Computed values

orthorhombic SnInAu3 in Pmmn, orthorhombic by HSE06 => theoretical band gap 0.00 eV
monoclinic Bi2PbK2O6 in C2/m, monoclinic by HSE06 => theoretical band gap 2.55 eV
Cs2ZnSiTe4 in Fddd by r2SCAN+rVV10 => theoretical band gap 1.61 eV
Ca2Ir5InB2 in P4/mbm by r2SCAN => theoretical band gap 0.00 eV
rhombohedral ordered Cd0.5Zn0.5Se0.5S0.5 in R3m, rhombohedral by GW (G₀W₀@r2SCAN) => theoretical band gap 1.95 eV [lab value: Cd0.5Zn0.5Se0.5S0.5 (wurtzite, P63mc): band gap = 2.43 eV (film, 300 K, optical transmission)]
orthorhombic perovskite MnNaF3 by HSE06 => theoretical band gap 5.00 eV
monoclinic MoPdSr2O6 in C2/m, monoclinic by HSE06 => theoretical band gap 2.46 eV
cubic Ra2PtCmO6 in Fm-3m, cubic by HSE06 => theoretical band gap 0.00 eV